Computed values

With HSE, we obtain for NiB₂O₄ [C2/c] (moments aligned in the same direction) a calculated band gap of 5.04 eV.
Calculations on Ta₅VCr₂ [I4/mmm] (+4.5% biaxial strain parallel to (110)) with HSEsol yield a calculated band gap of 0.00 eV.
With r2SCAN+rVV10, we obtain for Mo₄TiSTe₉ [Cm] a calculated band gap of 0.00 eV.
With HSE06+D3(BJ), we obtain for C₈H₆I₄ [P-1] (P = 1.5 GPa) a calculated band gap of 3.17 eV.
With GGA-PBEsol, we obtain for La₄Zr₃ScBi₂Sb₂ [C2] a calculated band gap of 0.00 eV.
Experiment gives TeO2 (amorphous) an optical gap of 3.79 eV (bulk glass). Calculations on TeO2 [Ima2] with HSE06+D3 yield a calculated band gap of 3.96 eV.
Calculations on Y₅Rh₂O₁₂ [C2/m] (P = 8 GPa) with GGA-PBEsol yield a calculated band gap of 0.00 eV.
With HSE, we obtain for fergusonite LuNbO4 [C2/c] (+2% uniaxial strain along [010], other dimensions held) a calculated band gap of 5.31 eV.
Calculations on Ti₂NiZn₅ [I4/mmm] (+1% biaxial strain parallel to (110), zero out-of-plane strain) with HSE yield a calculated band gap of 0.00 eV.
With HISS, we obtain for Sc₂ZrNiCu₂Ga₃ [Cm] a calculated band gap of 0.00 eV.
Calculations on Sc₃CoIn₂ [P4/mmm] (P = 15 GPa) with LDA yield a calculated band gap of 0.00 eV.
With HSE, we obtain for Mg₂HgZnS₄ [I-42m] a calculated band gap of 2.82 eV.
Calculations on SrPb5Te6 [C2/m] with revPBE0 yield a calculated band gap of 2.19 eV.
With rev-vdW-DF2, we obtain for HfTaS₃Te [P3m1] a calculated band gap of 0.00 eV.
With HSE, we obtain for Cd₂HfZrN₄ [P2/m] a calculated band gap of 2.76 eV.
Calculations on VIr₇ [P-6m2] with WC yield a calculated band gap of 0.00 eV.
Calculations on BeTl₂GeTe₄ [Fmm2] with HSEsol yield a calculated band gap of 0.19 eV.
Calculations on wolframite-type InVO₄ [P2/c] (+2% biaxial strain parallel to (100)) with PBE0 yield a calculated band gap of 3.62 eV.
Calculations on C9H7N5 [P-1] (at 1.5 GPa) with evGW0@PBEsol yield a calculated band gap of 6.16 eV.
With HISS, we obtain for Hf2Zr2CrN5 [Immm] (spins alternating (001) planes) a calculated band gap of 0.00 eV.
Calculations on Au₂In₃Sb₂ [Fmm2] (P = 6 GPa) with GGA-PBEsol yield a calculated band gap of 0.00 eV.
Calculations on In₃GaAl₂N₆ [P1] with r²SCAN yield a calculated band gap of 1.22 eV.
Calculations on PrTeCl [P4/nmm] with LC-ωPBE yield a calculated band gap of 5.14 eV.
Calculations on MgHg₃STe₃ [Pmm2] with SOGGA yield a calculated band gap of 0.00 eV.
With HSE, we obtain for NaCaSb [F-43m] a calculated band gap of 2.20 eV.
Experimentally, PtTe2 (1T monolayer, P-3m1) has a band gap of 0.51 eV (monolayer, film, scanning tunneling spectroscopy). Calculations on PtTe2 [Pa-3] with rev-vdW-DF2 yield a calculated band gap of 0.00 eV.
With HSE, we obtain for PdNiSn₂ [P4mm] (+4.5% biaxial strain parallel to (001), zero out-of-plane strain) a calculated band gap of 0.00 eV.
With HSE, we obtain for GaB₄N₃P₂ [R3m] a calculated band gap of 1.28 eV.
With HSE06+D3, we obtain for Sr₂CaI₆ [C2/m] a calculated band gap of 4.74 eV.
With GGA-PBEsol, we obtain for Sc4SbS3 [I4/mmm] a calculated band gap of 0.00 eV.
Calculations on Zr₄SnC₂Sb [P-6m2] with GGA-PBEsol yield a calculated band gap of 0.00 eV.
With LDA (VWN), we obtain for Ge₂MnSe₄ [C2/m] (moments aligned ↑↑↓) a calculated band gap of 0.00 eV.